{"compound": "BaCoBi2", "space_group": "Cmcm", "system": "ferromagnetic (100) sheets with alternating magnetization", "method": "DFT-r2SCAN", "net moment [μB per atom]": 0.00}
{"compound": "orthorhombic FeB4", "system": "(001) plane strained biaxially by -1.5%", "method": "DFT-r2SCAN", "longest distance from B to its first shell of neighbours [Å]": 2.111, "strain normal to the (001) plane [%]": 0.908}
{"compound": "La4AsTe7", "space_group": "P-4m2", "method": "DFT-PBEsol", "elastic constant C33 [GPa]": 98.08, "elastic constant C44 [GPa]": 29.30, "Poisson's ratio (Hill average)": 0.284, "longitudinal speed of sound in a polycrystal [km/s]": 3.813, "transverse speed of sound in a polycrystal [km/s]": 2.093, "elastic Debye temperature [K]": 224.1}
{"compound": "Ti4AuTl3", "space_group": "P4/mmm", "method": "SevenNet-l3i5 (machine-learned potential)", "remark": "doubtful: it relaxed to a cell whose proportions differ from the given one's by over 8%", "elastic constant C44 [GPa]": 21.21, "Poisson's ratio (Hill average)": 0.417, "longitudinal speed of sound in a polycrystal [km/s]": 3.333, "transverse speed of sound in a polycrystal [km/s]": 1.256, "elastic Debye temperature [K]": 157.3}
{"compound": "C14H24N2NiO15P4", "space_group": "C2/c", "method": "rVV10", "net moment [μB per atom]": 0.03}
{"compound": "ZnAc2O4", "space_group": "I4/mmm", "system": "+1% biaxial strain in the (001) plane, other dimensions held", "method": "DFT-r2SCAN", "hole mass (harmonic mean over directions) [m_e]": 0.712, "energy relative to the unstrained cell [meV/atom]": 2.781, "mean in-plane stress, positive in tension [GPa]": 3.143}
{"compound": "K2TeO4", "space_group": "I4/mmm", "method": "SevenNet-0 (machine-learned potential)", "bulk modulus [GPa]": 63}
{"compound": "L12 AgCu3", "method": "DFT-r2SCAN", "bulk modulus [GPa]": 143}
{"compound": "AgSc3As2Te2", "space_group": "P-4m2", "method": "DFT-PBEsol", "volume [Å³ per atom]": 27.1}
{"compound": "Hf2Nb3RuN6", "space_group": "Amm2", "method": "DFT-PBEsol", "energy of formation [eV per atom]": -1.09}
{"compound": "C16H12N2O8PtS4", "space_group": "P-1", "system": "at 8 gigapascals", "method": "HSE06+D3(BJ)", "theoretical band gap [eV]": 1.83}
{"compound": "Rb2AuTlF6", "space_group": "Fm-3m", "method": "DFT-HSE06", "theoretical smallest direct gap [eV]": 0.404}
{"compound": "WRu2Zn", "space_group": "P4/mmm", "method": "r²SCAN-L", "energy of formation [eV per atom]": -0.10}
{"compound": "Ti3C2O", "space_group": "C2/m", "method": "r²SCAN+D3(BJ)-ATM", "energy of formation [eV per atom]": -1.73}
{"compound": "SrPdSn3", "space_group": "I4mm", "method": "DFT-HSE06", "theoretical band gap [eV]": 0.00}
{"compound": "HfZrSi2", "space_group": "P4/mmm", "method": "PET-MAD-S 1.6 (machine-learned potential)", "volume [Å³ per atom]": 19.1}
{"compound": "AuPTe", "space_group": "Cm", "system": "+2.4% uniaxial strain along [010]", "method": "M06-SX", "theoretical band gap [eV]": 0.00}
{"compound": "TeSO4", "space_group": "C2/c", "method": "DFT-r2SCAN", "theoretical smallest direct gap [eV]": 3.004}
{"compound": "C10H6N2O4", "space_group": "P-1", "system": "at 1.5 GPa", "method": "r²SCAN+D3(BJ)", "volume [Å³ per atom]": 9.0, "lab value": "C10H6N2O4 (P-1) at ambient pressure: volume = 10.78 Å³/atom (diffraction)"}
{"compound": "Cd2ZnSe2Te", "space_group": "P3m1", "method": "DFT-PBEsol", "mean electron mass [electron masses]": 0.06}
{"compound": "Hf2ZrN", "space_group": "Cmmm", "method": "DFT-HSE06", "bulk modulus [GPa]": 146}
{"compound": "C2I4O2Pt2", "space_group": "C2/c", "system": "at 2 gigapascals", "method": "evGW@r²SCAN", "theoretical smallest direct gap [eV]": 3.374}
{"compound": "B6As5Sb", "space_group": "Pm", "system": "(100)-plane biaxial strain: -3%, cell clamped out of plane", "method": "GLLB-SC", "mean electron mass [electron masses]": 0.31}
{"compound": "Sr2MgPBi", "space_group": "P4/mmm", "method": "TM", "density of states within about 0.2 eV of the Fermi level [states/eV per atom]": 0.098}